DFT results

compound & symmetry & case & theory & remark & result & observed \\
\hline
monoclinic YHOS & P2₁/m & (010) surface plane, film 3.9 angstroms in thickness & HISS & - & calculated lowest direct bandgap 4.772 eV & - \\
orthorhombic Pb₃CdSeTe₃ & Amm2 & (010) surface plane, film 13.2 angstroms in thickness & PBEsol & doubtful: the gap is so narrow that the bands may be crossed or inverted & calculated lowest direct bandgap 0.284 eV & - \\
MgAg2GeSe4 & I-4 & (100) surface, 5.9 Å film & PBEsol & - & calculated lowest direct bandgap 1.840 eV & - \\
rhombohedral Cd₅S₂Se₃ & R3m & (112̄0) surface plane, film 8.5 angstroms in thickness & HSE06 & - & calculated lowest direct bandgap 2.361 eV & - \\
monoclinic Pb₃Se₂Te & P2/m & (110) surface plane, film 3.8 angstroms in thickness & HSEsol & - & calculated lowest direct bandgap 0.780 eV & - \\
rhombohedral W₃Te₄ & R3̄ & (0001) surface plane, film 7.8 angstroms in thickness & HSE12+SOC & - & calculated lowest direct bandgap 0.352 eV & - \\
orthorhombic MgCd₂SSe₂ & Cmc2₁ & (010) surface plane, film 3.6 angstroms in thickness & HISS & - & calculated lowest direct bandgap 3.605 eV & - \\
monoclinic In₅Cl₃I₂ & C2/m & - & HSE06 & - & calculated lowest direct bandgap 1.980 eV & - \\
tetragonal Cs₂AuH₅ & I4mm & (100) surface plane, film 6.2 angstroms in thickness & HSEsol & - & calculated lowest direct bandgap 2.790 eV & - \\
monoclinic RbCl₂F & Cm & (010) surface plane, film 6.9 angstroms in thickness & HSE06 & - & calculated lowest direct bandgap 4.264 eV & - \\
rhombohedral LiSnAs & R3̄m & (101̄1) surface plane, film 7.2 angstroms in thickness & HSE06 & - & calculated lowest direct bandgap 0.890 eV & - \\
orthorhombic Ge₂SeTe & Pmc2₁ & 2D sheet, 1L & LDA & - & calculated lowest direct bandgap 0.932 eV & - \\
orthorhombic ScInZnSe₃ & Cmcm & (110) surface plane, film 3.7 angstroms in thickness & HSE06 & - & calculated lowest direct bandgap 2.254 eV & - \\
orthorhombic magnesium orthogermanate & Pbam & (010) surface plane, film 4.5 angstroms in thickness & HSE06 & - & calculated lowest direct bandgap 4.542 eV & Mg2GeO4 (spinel, Fd-3m): optical gap = 5.1 eV (film, spectroscopic ellipsometry) \\
cubic Rb₂PdF₆ & Fm3̄m & - & sX-LDA & - & calculated lowest direct bandgap 5.263 eV & - \\
orthorhombic Sc₃Ga₂N₅ & Immm & (010) surface plane, film 6.7 angstroms in thickness & HSE06 & - & calculated lowest direct bandgap 1.984 eV & - \\
orthorhombic IrBiS & Pca2₁ & - & HISS+SOC & - & calculated lowest direct bandgap 1.870 eV; hole effective mass mh* harmonically averaged over directions 0.431 m₀ & - \\
monoclinic SiSTe & P2₁/c & 2D sheet, 2L & rev-vdW-DF2 & - & calculated lowest direct bandgap 1.851 eV & - \\
monoclinic WMoS₂Se₂ & C2/m & 2D sheet, 1L & HSEsol & - & calculated lowest direct bandgap 2.177 eV & WMoS2Se2 (alloy, P63/mmc): optical gap = 1.74 eV (nanostructure, UV-Vis absorbance) \\
RbAlS2 & Ama2 & (110) surface, 10.5 Å film & PBEsol & - & calculated lowest direct bandgap 2.604 eV & - \\
trigonal InSnSe₃ & P3̄1m & - & HSE06+D3 & - & calculated lowest direct bandgap 1.377 eV & - \\
BaBi2F12 & P-1 & sheet, 1 layer & HISS & - & calculated lowest direct bandgap 6.193 eV & - \\
monoclinic PbSnSSe & Pm & - & HISS & - & calculated lowest direct bandgap 1.663 eV & - \\
tetragonal Cs₂CaI₄ & I4/mmm & (100) surface plane, film 9.1 angstroms in thickness & HSE06 & - & calculated lowest direct bandgap 4.473 eV & - \\